compound & space group & case & method & calculated bandgap energy [eV] & expt. \\
\hline
rhombohedral zinc silicon nitride (ZnSiN2) & R3m, No. 160 & under 3 GPa pressure & GW (G0W0 from r2SCAN) & 2.3 & - \\
orthorhombic W2IrNi & Pmm2, No. 25 & -3% uniaxial strain parallel to [100] & BEEF-vdW & 0.0 & - \\
tetragonal YScCu2 & P4/mmm, No. 123 & - & PBEsol & 0.0 & - \\
orthorhombic LiInSi2O6 & C222, No. 21 & - & sX-LDA & 5.0 & - \\
monoclinic KLi2SbSe3S & Cm, No. 8 & - & r2SCANh & 2.2 & - \\
A15 Ta3Sn & - & - & r2SCAN & 0.0 & band gap 0 eV (A15, a metal, no gap) \\
orthorhombic sulfur dioxide (SO2) & P2_12_12_1, No. 19 & - & HSE06+D3 & 4.5 & - \\
tetragonal barium iodide (BaI2) & I4/mmm, No. 139 & - & LDA & 3.4 & - \\
rhombohedral PbBrI & R-3m, No. 166 & ε_biax = +2% in the (0001) plane, all other strains zero & HSE06+D3 & 2.9 & - \\
hexagonal zirconium dialuminide (ZrAl2) & P6/mmm, No. 191 & - & HISS & 0.0 & ZrAl2 (P63/mmc): band gap 0 eV (a metal, no gap) \\
rhombohedral Mg7S2Se3Te2 & R3m, No. 160 & - & HSE12s & 2.3 & - \\
monoclinic In2Te & C2/m, No. 12 & ε_biax = -4.5% in the (001) plane, all other strains zero & HSE06 & 0.0 & - \\
rock-salt calcium telluride & - & - & HSE06 & 2.3 & optical gap 4.1 eV \\
trigonal Al3As2Sb & P31m, No. 157 & - & HSE06 & 1.6 & - \\
hexagonal Zr4CuGaC2 & P-6m2, No. 187 & - & HSE12 & 0.0 & - \\
monoclinic Cd2MnI5Cl & Cm, No. 8 & - & HSE06 & 3.0 & - \\
cubic cesium borohydride (CsBH4) & F-43m, No. 216 & - & HSE06 & 6.9 & - \\
phi-AgIn2 & - & - & HISS+SOC & 0.0 & band gap 0 eV (C16, a metal, no gap) \\
tetragonal indium phosphide (InP) & P4_2/mnm, No. 136 & - & SCAN+rVV10 & 1.1 & InP (zincblende, F-43m): band gap 1.29 eV (300 K) \\
Zr4Ta4SiGe3 & Amm2 & - & HSE03 & 0.0 & - \\
L10 AuCu & - & -2.4% uniaxial strain parallel to [001] & GW (G0W0 from PBE) & 0.0 & - \\
MgCdGe2Bi2As2 & C2 & - & HSE06 & 0.0 & - \\
rhombohedral AuAlS2 & R-3m, No. 166 & - & r2SCANh & 2.6 & - \\
rhombohedral InAl2BP4 & R3m, No. 160 & under 4 GPa pressure & sX-LDA & 0.4 & - \\
chalcopyrite CdGeP2 & I-42d & - & HSE06 & 1.7 & band gap 1.72 eV (chalcopyrite, 300 K, direct, undoped) \\
monoclinic CsRb2InBr3Cl & Pm, No. 6 & biaxial ε∥ = +1.6%, (001) plane & PBEsol & 3.1 & - \\
orthorhombic LaIn & Imma, No. 74 & - & PBEsol & 0.0 & - \\
TaTiN2 & Cmc21 & on the lattice of TaWN2 & HSEsol & 0.0 & - \\
orthorhombic indium arsenate (InAsO4) & Cmcm, No. 63 & - & DD-PBE0 & 4.7 & - \\
Mg4TiSiO8 & F-43m & - & DD-RSH-CAM & 8.6 & - \\
Rb2HOBr & P21/m & +0.5% uniaxial strain along [001] & DSH & 7.5 & - \\
tetragonal SrZn2As2 & I4/mmm, No. 139 & - & BEEF-vdW & 0.2 & - \\